{"formula": "CsCuSe2 (cesium copper selenide)", "sg": "Cmcm", "xc": "GGA-PBEsol", "remark": "without LO-TO splitting", "highest phonon wavenumber at q = 0 (without LO–TO splitting) [cm⁻¹]": 307}
{"formula": "GePd2Pt2Si3", "sg": "Pm", "xc": "SevenNet-l3i5 (machine-learned potential)", "remark": "without LO-TO splitting", "highest phonon wavenumber at q = 0 (without LO–TO splitting) [cm⁻¹]": 350}
{"formula": "ZnO (zinc oxide)", "sg": "F-43m", "case": "(110)-plane biaxial strain: -4.5%, cell clamped out of plane", "experiment": "unstrained ZnO (P63mc): highest zone-centre phonon 551.7 cm⁻¹ (single crystal, 10 K, inelastic neutron scattering)", "xc": "LDA", "remark": "without LO-TO splitting", "highest phonon wavenumber at q = 0 (without LO–TO splitting) [cm⁻¹]": 531}
{"formula": "intermetallic CaAl2", "sg": "I4/mmm", "case": "in the CaCd2 lattice", "xc": "PET-OMat-S (machine-learned potential)", "remark": "doubtful: it relaxed to a cell whose proportions differ from the given one's by over 8%; without LO-TO splitting", "highest phonon wavenumber at q = 0 (without LO–TO splitting) [cm⁻¹]": 193}
{"formula": "In3GaAl2Sb6 (indium gallium aluminum antimonide)", "sg": "P-4m2", "case": "(001) plane strained biaxially by -2%", "xc": "GGA-PBEsol", "remark": "without LO-TO splitting", "highest phonon wavenumber at q = 0 (without LO–TO splitting) [cm⁻¹]": 326}
{"formula": "rock-salt BrCs", "case": "(001)-plane biaxial strain: -4.5%, cell clamped out of plane", "experiment": "unstrained BrCs (Pm-3m): highest zone-centre phonon 76.39 cm⁻¹ (measured phonon dispersion)", "xc": "MACE-MPA-0 (machine-learned potential)", "remark": "without LO-TO splitting", "highest phonon wavenumber at q = 0 (without LO–TO splitting) [cm⁻¹]": 100}
{"formula": "BrN2ScV2", "sg": "P-6m2", "xc": "PW91", "remark": "without LO-TO splitting", "highest phonon wavenumber at q = 0 (without LO–TO splitting) [cm⁻¹]": 509}
{"formula": "Cu2GeO6Si", "sg": "R3", "xc": "MACE-MPA-0 (machine-learned potential)", "remark": "without LO-TO splitting", "highest phonon wavenumber at q = 0 (without LO–TO splitting) [cm⁻¹]": 661}
{"formula": "GeIrRuSi", "sg": "P4mm", "case": "(001)-plane biaxial strain: +1%, cell clamped out of plane", "xc": "GGA-PBEsol", "remark": "without LO-TO splitting", "highest phonon wavenumber at q = 0 (without LO–TO splitting) [cm⁻¹]": 381}
{"formula": "WC-type NTa", "xc": "GGA-PBE", "remark": "without LO-TO splitting", "highest phonon wavenumber at q = 0 (without LO–TO splitting) [cm⁻¹]": 529}
{"formula": "Ge2Sc2Te5", "sg": "P-3m1", "case": "(0001)-plane biaxial strain: -3%, cell clamped out of plane", "xc": "rVV10", "remark": "without LO-TO splitting", "highest phonon wavenumber at q = 0 (without LO–TO splitting) [cm⁻¹]": 246}
{"formula": "intermetallic Ag2Hg", "sg": "P6/mmm", "case": "in the Ag2Bi lattice", "xc": "PBE+D3(BJ)", "remark": "without LO-TO splitting", "highest phonon wavenumber at q = 0 (without LO–TO splitting) [cm⁻¹]": 123}
{"formula": "ordered Ge0.375Si0.625", "sg": "Amm2", "case": "(100) plane strained biaxially by -2%", "xc": "Tersoff (force field)", "remark": "without LO-TO splitting", "highest phonon wavenumber at q = 0 (without LO–TO splitting) [cm⁻¹]": 545}
{"formula": "Cs2TiCl3Br3", "sg": "R3m", "case": "at 3 GPa", "xc": "GGA-PBEsol", "remark": "without LO-TO splitting", "highest phonon wavenumber at q = 0 (without LO–TO splitting) [cm⁻¹]": 327}
{"formula": "ordered NiGe0.5Si0.5", "sg": "Pmc2_1", "xc": "PET-OMat-S (machine-learned potential)", "remark": "without LO-TO splitting", "highest phonon wavenumber at q = 0 (without LO–TO splitting) [cm⁻¹]": 363}
{"formula": "InAsOF5", "sg": "C2/m", "xc": "SevenNet-0 (machine-learned potential)", "remark": "without LO-TO splitting", "highest phonon wavenumber at q = 0 (without LO–TO splitting) [cm⁻¹]": 729}
{"formula": "Te-I", "case": "(10-10) plane strained biaxially by -1.5%", "experiment": "unstrained Te (hexagonal (trigonal) tellurium, P3121): highest zone-centre phonon 141.1 cm⁻¹ (Raman)", "xc": "LDA", "remark": "without LO-TO splitting", "highest phonon wavenumber at q = 0 (without LO–TO splitting) [cm⁻¹]": 127}
{"formula": "CaF2-type NiSi2", "case": "under uniaxial strain of -1.5% in the [001] direction", "xc": "GGA-PBEsol", "remark": "without LO-TO splitting", "highest phonon wavenumber at q = 0 (without LO–TO splitting) [cm⁻¹]": 348}
{"formula": "PbHgTe2 (lead mercury telluride)", "sg": "R-3m", "xc": "GGA-PBE", "remark": "without LO-TO splitting", "highest phonon wavenumber at q = 0 (without LO–TO splitting) [cm⁻¹]": 98}
{"formula": "Hf2Lu2O7 pyrochlore", "xc": "MACE-MPA-0 (machine-learned potential)", "remark": "without LO-TO splitting", "highest phonon wavenumber at q = 0 (without LO–TO splitting) [cm⁻¹]": 800}
{"formula": "BiSbSe3", "case": "2D form", "xc": "GGA-PBE", "remark": "without LO-TO splitting", "highest phonon wavenumber at q = 0 (without LO–TO splitting) [cm⁻¹]": 190}
{"formula": "Co2GaAl", "sg": "P4/mmm", "xc": "PET-MAD-S 1.6 (machine-learned potential)", "remark": "without LO-TO splitting", "highest phonon wavenumber at q = 0 (without LO–TO splitting) [cm⁻¹]": 387}
{"formula": "1T-NbTe2", "sg": "P-3m1", "case": "(0001) plane strained biaxially by +3%", "experiment": "unstrained NbTe2 (monoclinic distorted 1T, C2/m): highest zone-centre phonon 254.1 cm⁻¹ (Raman spectroscopy)", "xc": "vdW-DF-C09", "remark": "without LO-TO splitting", "highest phonon wavenumber at q = 0 (without LO–TO splitting) [cm⁻¹]": 241}
{"formula": "LiO2P", "sg": "P4mm", "xc": "rev-vdW-DF2", "remark": "without LO-TO splitting", "highest phonon wavenumber at q = 0 (without LO–TO splitting) [cm⁻¹]": 587}
{"formula": "CuZnO2 (copper zinc oxide)", "sg": "P3m1", "xc": "RPBE", "remark": "without LO-TO splitting", "highest phonon wavenumber at q = 0 (without LO–TO splitting) [cm⁻¹]": 442}
{"formula": "ordered Cs0.5Rb0.5Au", "sg": "P4/mmm", "xc": "PET-OMat-S (machine-learned potential)", "remark": "without LO-TO splitting", "highest phonon wavenumber at q = 0 (without LO–TO splitting) [cm⁻¹]": 80}
{"formula": "B2 RuSi", "case": "under uniaxial strain of -1% in the [110] direction", "xc": "GGA-PBE", "remark": "without LO-TO splitting", "highest phonon wavenumber at q = 0 (without LO–TO splitting) [cm⁻¹]": 242}
{"formula": "intermetallic Co2AgCu2", "sg": "R-3m", "xc": "EAM (force field)", "remark": "without LO-TO splitting", "highest phonon wavenumber at q = 0 (without LO–TO splitting) [cm⁻¹]": 289}
{"formula": "Ni2OS", "sg": "R-3m", "xc": "PET-OMat-S (machine-learned potential)", "remark": "without LO-TO splitting", "highest phonon wavenumber at q = 0 (without LO–TO splitting) [cm⁻¹]": 398}
{"formula": "L10 PdPt", "sg": "P4/mmm", "xc": "GGA-PBE", "remark": "without LO-TO splitting", "highest phonon wavenumber at q = 0 (without LO–TO splitting) [cm⁻¹]": 200}
{"formula": "Nb2VRe", "sg": "P2/m", "xc": "GGA-PBEsol", "remark": "without LO-TO splitting", "highest phonon wavenumber at q = 0 (without LO–TO splitting) [cm⁻¹]": 284}
{"formula": "AsGaInP", "sg": "P3m1", "case": "(11-20) plane strained biaxially by +0.5%", "xc": "GGA-PBEsol", "remark": "without LO-TO splitting", "highest phonon wavenumber at q = 0 (without LO–TO splitting) [cm⁻¹]": 334}